- Mg3PAs (Cmme): MACE-MPA-0 (machine-learned potential) shear modulus (VRH average) 27.16 GPa, E_Hill 69.60 GPa, polycrystalline Poisson's ratio ν (Hill average) 0.281, polycrystalline longitudinal elastic wave velocity vl 5.865 km s⁻¹, polycrystalline transverse sound velocity 3.236 km s⁻¹, θD from elastic constants 378.1 K
- HfZrS4 (C2/m): HSE06@PBE calculated minimum direct energy gap 1.681 eV
- LaAg2 (P6/mmm): r2SCAN D(E) averaged from about 0.2 eV below to about 0.2 eV above EF 0.798 states/eV per atom, average Fermi velocity 4.605 10⁵ m/s
- ZnSnO3 (#12), uniaxially strained by +3.6% along [010]: r2SCAN strain energy Es 10.98 meV per atom, longitudinal stress in uniaxial tension (+) or compression (−) 7.937 GPa
- PaN (Fm-3m): r2SCAN bulk modulus 233 GPa
- 27R-SiC (R3m): LAK mh* (harmonic average over directions) 0.599 m0 [observed: SiC (phase not stated): hole mass 1 m_e (mean value)]
- ordered Zn0.75Hg0.25Te (#160): SevenNet-0 (machine-learned potential) average volume per atom 31 Å³ per atom
- Sc2CrSiN4 (#187): PBE ρ 4.102 g/cm^3, mean nearest-neighbor separation 1.997 angstrom, cell length a 3.646 angstrom, c-axis lattice parameter 7.950 angstrom, ⟨dNN⟩ (Cr site, 3-fold coordination) 2.105 angstrom
- TiTaO4 (#113), under biaxial strain of -0.75% in the (001) plane: AM05 calculated Eg 0.0 eV
- ScAlO3 (#161): r2SCAN mh* (harmonic average over directions) 1.115 m0
- Ti4Ni7Ge6 (#229): PW91 largest atomic spin magnetic moment 0.000 Bohr magnetons
- BiAlO3 (#160), -3% biaxial strain parallel to (0001), zero out-of-plane strain: PBE mh* (harmonic average over directions) 1.426 m0, strain energy Es 26.16 meV per atom, mean in-plane normal stress in the tension-positive convention -12.53 GPa
- Co3PtSi8 (#65): PBE D(E) averaged from about 0.4 eV below to about 0.4 eV above EF 0.281 states/eV per atom
- ordered Ge0.125Si0.875 (#146): PBEsol heat of formation 0.1 eV atom⁻¹
- InB2As3 (#187): PBE+D3(BJ) heat of formation 0.4 eV atom⁻¹
- Sr2TiMnO6 (#123), under biaxial strain of +1.6% in the (001) plane: PBEsol (remark: not the ground state) cell length a 3.919 angstrom, c-axis lattice parameter 7.583 angstrom, ρ 5.333 g/cm^3, mean nearest-neighbor separation 2.073 angstrom, minimum distance from O to its nearest neighbors 1.854 angstrom, longest O–neighbour distance in the first coordination sphere 1.959 angstrom
- MgMn2S4 (#227), uniaxially strained by -3% along [110]: LDA calculated Eg 0.0 eV
- FeNiN (#123), under biaxial strain of +1% in the (001) plane: PBE average volume per atom 10 Å³ per atom
- Mg2PtCd (#194): PBEsol D(E) averaged from about 0.2 eV below to about 0.2 eV above EF 0.470 states/eV per atom
- DyCrSe3 (#62): PBE average volume per atom 21 Å³ per atom
- beta-Li3PO4, under biaxial strain of +0.75% in the (100) plane: PBE average volume per atom 10 Å³ per atom [observed: unstrained Li3PO4 (Pmn21): volume 9.72 Å³/atom (diffraction)]
- Ca2AsCl (#156): GW (G₀W₀@PBE) calculated minimum direct energy gap 2.583 eV
- SmPtCoGe2 (#129): PBE heat of formation -0.7 eV atom⁻¹
- Fe2Pt2Ni (I4mm): revTPSS D(E) averaged from about 0.2 eV below to about 0.2 eV above EF 0.840 states/eV per atom, electron spin polarization in an energy window around EF -40.30 %, largest atomic spin magnetic moment 2.822 Bohr magnetons
- Si8CGe7 (#38), uniaxially strained by +2% along [100]: TPSS calculated Eg 0.0 eV
- VSn2S6 (#164), uniaxially strained by -1.5% along [0001]: HSE06 net spin moment 0.1 μ_B/atom
- GaB3N2P2 (#25): rVV10 average volume per atom 14 Å³ per atom
- YFeNi4C8 (#216): PBE average volume per atom 10 Å³ per atom
- SrCaTe2 (P4/mmm): PBEsol stiffness matrix element C13 11.83 GPa, stiffness matrix element C33 90.23 GPa, stiffness matrix element C44 16.22 GPa, polycrystalline Poisson's ratio ν (Hill average) 0.245, polycrystalline longitudinal elastic wave velocity vl 3.826 km s⁻¹, polycrystalline transverse sound velocity 2.223 km s⁻¹
- TiWSi4 (#22): PET-MAD-S 1.6 (machine-learned potential) (remark: without LO-TO splitting) maximum zone-center phonon frequency (no LO-TO splitting) 438 cm-1
- NiAs2 (#225), uniaxially strained by +0.5% along [110]: PBE calculated Eg 0.0 eV [observed: unstrained NiAs2 (β, rammelsbergite, marcasite type, Pnnm): band gap 0.05 eV (ceramic, approximate thermal gap from 400-500 K data, sintered sample, resistivity versus temperature)]
- SnGe2STe2 (#8), uniaxially strained by -1% along [010]: MACE-MPA-0 (machine-learned potential) strain energy Es 0.304 meV per atom, longitudinal stress in uniaxial tension (+) or compression (−) -0.343 GPa